Computed values

Fe2Ni3 intermetallic (space group C2/m) by r²SCAN -> max. atomic moment 3.03 μB, volume magnetization μ_0M 1.68 T, absolute spin polarisation at the Fermi level 59 %, energetic preference for ferromagnetism over the lowest-lying alternative ordering 88 meV per magnetic atom [measured: Fe0.4Ni0.6 (alloy, Fm-3m): saturation moment per atom 1.5 μB (magnetisation)]
Na2HoWO8P (space group Ibca) by HSE (remark: 4f levels left out) -> calculated direct band gap 6.47 eV, calculated E_g (with SOC) 6.42 eV
zinc indium aluminum selenide ZnInAlSe4 (space group I-4) by r²SCAN+rVV10 -> magnetic moment per atom 0.0 μ_B/atom
scandium cobalt carbide ScCoC2 (space group P4/nmm), (111) surface, spin polarization neglected by r²SCAN -> work function 3.9 eV
double perovskite TaScBa2O6 by the study of doping limits (r²SCAN, against HSE06's band edges) -> E_CBM − E_pin for n-type doping -0.01 eV, p-type pinning energy relative to the VBM 0.84 eV
yttrium iron boride YFe2B2 (space group I4/mmm), (001) surface by RPBE -> N adsorption energy (RPBE) -0.72 eV
boron trioxide (space group R-3c) by r²SCAN -> bulk modulus B 15 GPa [measured: B2O3 (Cmc21): bulk modulus 169 GPa (powder, synchrotron X-ray diffraction in a diamond anvil cell)]
niobium telluride Nb2Te3 (space group C2/m) by r²SCAN+rVV10 -> volume per atom 25 Å^3/atom